First-principles data

Compound & Space group & Case & Theory & Remark & Result & expt. \\
\hline
TaW$_4$Ti$_3$ & No. 65 & - & PW91 & - & DOS near E$_F$ (about ±0.2 eV) 1.185 states/eV per atom & - \\
alpha-Si3N4 & P31c & -0.8% uniaxial strain along [11-20] & PBE & - & average transverse strain 0.184 % & - \\
DyMn$_2$P$_2$ & No. 15 & - & PBE & - & lattice constant a 9.652 Å; lattice constant b 5.490 Å; unit-cell edge length c 7.690 Å; conventional unit cell angle β 128.3 deg & - \\
Mn$_3$Ni$_2$AgP$_3$ & No. 38 & (001)-plane biaxial strain: -0.8% & PBEsol & - & average volume per atom 11.9 Å³ per atom & - \\
Nb$_3$Mo$_3$C$_4$ & No. 99 & - & r2SCAN & - & average volume per atom 12.3 Å³ per atom & - \\
SrGa$_2$Se$_4$ & No. 66 & (010)-plane biaxial strain: +2.4% & r2SCAN & - & theoretical E$_g$ (direct) 2.405 eV & - \\
CoMnNiS$_4$ & No. 74 & - & PBE & - & DOS near E$_F$ (about ±0.4 eV) 0.537 states/eV per atom; spin polarization near the Fermi level -5.24 %; highest spin moment of any atom 2.707 μ_B & - \\
Ge2SiN4 & I-42d & - & PBE+D3 & - & theoretical E$_g$ (direct) 2.572 eV & - \\
ScGaMgO$_4$ & No. 160 & - & PBE & doubtful & m$_h$* (harmonic average over directions) 1.481 m_e & - \\
La$_2$Ni$_2$I & No. 187 & (11$\bar{2}$0)-plane biaxial strain: -2.25% & SCAN & - & DOS near E$_F$ (about ±0.2 eV) 0.902 states/eV per atom & - \\
PtSn$_3$S$_5$Se$_3$ & No. 6 & - & MACE-MPA-0+D3(BJ) (machine-learned potential) & - & formation energy per atom -0.46 eV per atom & - \\
Ca4ZnO5 & I4/mmm & +1.6% uniaxial strain along [001] & PBE & doubtful & m$_h$* (harmonic average over directions) 1.090 m_e & - \\
WMoN2 & P3m1 & +2% biaxial strain in the (10-10) plane & PET-MAD-S 1.6 (machine-learned potential) & - & average volume per atom 12.0 Å³ per atom & - \\
Mg$_2$SSe & No. 115 & (001)-plane biaxial strain: +3.6% & GW (G0W0@PBEsol) & - & theoretical E$_g$ (direct) 4.044 eV & - \\
cubic Cs$_2$NaFeF$_6$ & - & - & PBE & - & average volume per atom 17.5 Å³ per atom & volume = 16.68 Å³/atom (diffraction) \\
beta-AsLiO5V & - & +0.75% [100] uniaxial strain & PBE & - & theoretical bandgap energy 0.41 eV & - \\
BaB$_6$ & No. 221 & (110)-plane biaxial strain: -2.4% & PBEsol & - & energy difference ΔE with respect to the unstrained lattice 15.28 meV atom⁻¹; average in-plane stress (tensile positive) -9.626 GPa & - \\
Mg$_2$HgZnTe$_4$ & No. 8 & - & PET-OMat-S (machine-learned potential) & - & bulk modulus B 35 GPa & - \\
RuB$_4$ & No. 58 & - & TPSS & - & DOS near E$_F$ (about ±0.2 eV) 0.238 states/eV per atom & - \\
Ni & Fm-3m & - & LDA & - & DOS near E$_F$ (about ±0.2 eV) 1.677 states/eV per atom; average v$_F$ 2.808 10⁵ m/s; spin polarization near the Fermi level -76.73 %; isotropic shear modulus μ (Hill approximation) 110.2 GPa; VRH Young's modulus 288.4 GPa; C11 340.6 GPa & shear modulus = 76 GPa (typical value), Young's modulus = 214 GPa (293 K), C11 = 254 GPa (single crystal, mean of published measurements) \\
ScInAl$_2$O$_6$ & No. 146 & +2% biaxial strain in (10$\bar{1}$0), no Poisson relaxation & PBEsol & doubtful & m$_h$* (harmonic average over directions) 2.101 m_e; energy difference ΔE with respect to the unstrained lattice 9.225 meV atom⁻¹ & - \\
CoFeNi$_2$ & No. 99 & - & r2SCAN & - & DOS near E$_F$ (about ±0.2 eV) 0.726 states/eV per atom; average v$_F$ 3.673 10⁵ m/s; spin polarization near the Fermi level -65.27 %; highest spin moment of any atom 2.906 μ_B & - \\
In2SSeTe & - & two-dimensional (2D) nanosheet & PBE & doubtful & WF 5.50 eV & - \\
HfW2N3 & P-3m1 & - & r2SCAN & - & DOS near E$_F$ (about ±0.4 eV) 0.499 states/eV per atom & - \\
BiSi3 & Im-3m & - & PBEsol & - & DOS near E$_F$ (about ±0.2 eV) 0.541 states/eV per atom & - \\
Rb$_3$TaO$_8$ & No. 121 & - & HSE06@PBE & - & theoretical E$_g$ (direct) 5.646 eV & - \\
GaB$_3$N$_3$P & No. 8 & - & MACE-MPA-0+D3(BJ) (machine-learned potential) & without LO-TO splitting & highest-frequency Γ mode without LO–TO splitting 1050 cm-1 & - \\
HfN & P63/mmc & at 10 GPa & PBEsol & - & volumetric change -3.210 % & - \\
Ta$_2$W & No. 69 & ε_[100] = +0.75%, uniaxial & PBEsol+SOC & - & DOS near E$_F$ (about ±0.2 eV) 0.927 states/eV per atom; average v$_F$ 5.483 10⁵ m/s & - \\
Pd$_3$Co$_3$GeSi$_2$ & No. 174 & - & PBE & - & theoretical bandgap energy 0.00 eV & - \\
TiTa2NbO8 & Cmmm & - & r2SCAN & - & average volume per atom 11.5 Å³ per atom & - \\
Mg3Zn4O7 & Imm2 & - & PBEsol & - & lattice constant a 3.234 Å; lattice constant b 22.52 Å; unit-cell edge length c 4.546 Å; theoretical density 4.479 g cm⁻³; average nearest-neighbour interatomic distance 1.968 Å; shortest Mg–neighbor distance in the first coordination shell 1.962 Å & - \\